Calculated properties

PBEsol gives Ti4Al2CO in P-3m1 a density of 4.308 g/cm³, a mean distance to the nearest neighbour of 2.262 Å, a lattice constant a of 2.990 Å, a lattice constant c of 13.61 Å and a mean distance from the O site to its 6 nearest neighbours of 2.105 Å.
PBE predicts that orthorhombic ZrSi₂O₆ in No. 21 (+3% [001]/[100] shear strain) (remark: doubtful) has a hole mass (harmonic mean over directions) of 3.106 m_e.
LDA predicts that tetragonal TlInClBr in No. 99 (under uniaxial strain of +2% in the [001] direction) has a mean electron effective mass of 0.15 electron masses.
PBE predicts that trigonal ordered Mg₀.₅Zn₀.₅S₀.₅Se₀.₅ in No. 156 (ε_biax = +1.5% in the (0001) plane) has a mean electron effective mass of 0.17 electron masses.
PBE gives cubic CoNiSi in No. 216 (remark: without LO-TO splitting) a highest zone-center phonon frequency of 319 cm⁻¹.
PBE predicts that fcc Rh (pressurized to 12 GPa) has a density of states within about 0.2 eV of the Fermi level of 1.102 states/eV per atom and a mean Fermi velocity of 7.115 10⁵ m/s.
PBEsol predicts that CuAu-I Al₀.₅In₀.₅As has a lowest optical phonon at the zone centre (negative if imaginary) of 67.51 cm⁻¹.
PBE predicts that monoclinic ordered Mg₀.₂Zn₀.₈O in No. 8 (ε_biax = -3.6% in the (100) plane) has a calculated band gap of 1.03 eV. Measurements on Mg0.2Zn0.8O (wurtzite, P63mc) find a band gap of 3.58 eV (film, 300 K, UV-Vis transmittance and reflectance).
PET-MAD-S 1.6 (machine-learned potential) predicts that rhombohedral Al₄C₂Si in No. 160 (remark: doubtful: it relaxed to a cell whose proportions differ from the given one's by over 8%) has a formation energy of 0.13 eV per atom.
PET-OMat-S (machine-learned potential) predicts that cubic CsPbCl₃ has a longitudinal speed of sound in a polycrystal of 2.961 km/s, a transverse speed of sound in a polycrystal of 1.547 km/s and an elastic Debye temperature of 153.6 K. Experiment gives it a longitudinal speed of sound of 2.594 km/s (cubic perovskite, single crystal, 323 K, isotropic Hill average from single-crystal elastic constants, ultrasonic pulse), a transverse speed of sound of 1.166 km/s (cubic perovskite, single crystal, 323 K, isotropic Hill average from single-crystal elastic constants, ultrasonic pulse) and a Debye temperature of 119 K (cubic perovskite, 323 K, from elastic constants, from Hill average velocities, pulse ultrasonic elastic constants).
PBEsol gives orthorhombic B₃NP₂ in No. 44 (+3% biaxial (100) strain at constant perpendicular cell length) (remark: doubtful) a static dielectric constant of 9.9.
PET-OMAD-S (machine-learned potential) gives orthorhombic SnSi₅ in No. 44 (ε_biax = -3% in the (001) plane) an energy relative to the unstrained cell of 15.31 meV/atom and a mean in-plane stress, positive in tension of -3.861 GPa.
rev-vdW-DF2 gives MoReSn2S8 in P3m1 a formation energy of -0.39 eV per atom.
LAK gives orthorhombic ordered Al₀.₃₇₅Ga₀.₆₂₅N in No. 25 a calculated smallest direct gap of 2.301 eV.
PBEsol predicts that InAlPSb in R3m (-2% biaxial strain in the (0001) plane) has a calculated smallest direct gap of 0.183 eV.
PBEsol predicts that cubic Na₃SbTe₄ in No. 221 (fixed Ag₃SbTe₄ cell) has an elastic constant C11 of 163.8 GPa, an elastic constant C12 of 15.07 GPa and an elastic constant C44 of -12.26 GPa.
r2SCAN+D3(BJ) gives Ga6Al2TeSe7 in P3m1 (-0.5% biaxial strain in the (10-10) plane) a lattice constant c of 32.32 Å, a density of 4.771 g/cm³, a mean distance to the nearest neighbour of 2.459 Å, a shortest distance from Al to its first shell of neighbours of 2.446 Å, a longest distance from Al to its first shell of neighbours of 2.479 Å and a strain normal to the (10-10) plane of 0.203 %.
PBE gives δ3-MoN (+2% biaxial (0001) strain at constant perpendicular cell length) a mean in-plane stress, positive in tension of 12.82 GPa.
PBEsol+D3(BJ) predicts that gamma-CuI in No. 216 (remark: without LO-TO splitting) has a highest zone-center phonon frequency of 162 cm⁻¹. Experiment gives it a highest zone-centre phonon of 133.3 cm⁻¹ (zinc blende (gamma), single crystal, 10 K, first-order Raman scattering).
PET-MAD-S 1.6 (machine-learned potential) predicts that tetragonal PbCdGeSe₄ in No. 82 has a lowest optical phonon at the zone centre (negative if imaginary) of 31.62 cm⁻¹.
LDA predicts that CuAu-ordered In₀.₅Ga₀.₅Sb (+2% biaxial (001) strain at constant perpendicular cell length) has an energy relative to the unstrained cell of 8.275 meV/atom and a mean in-plane stress, positive in tension of 2.046 GPa.
LDA gives ZrSiTe in P4/nmm (+1% biaxial strain in the (100) plane) a volume of 20.3 Å³ per atom. In the lab, unstrained ZrSiTe (P4/nmm) shows a volume of 21.58 Å³/atom (diffraction).
PBEsol gives RuCuAl2 in Amm2 a calculated band gap of 0.00 eV.
PBE+D3(BJ) predicts that cubic BiI in No. 225 has a formation energy of 0.02 eV per atom. Measurements on BiI (C2/m) find a formation enthalpy of -13.33 kcal/mol (298 K).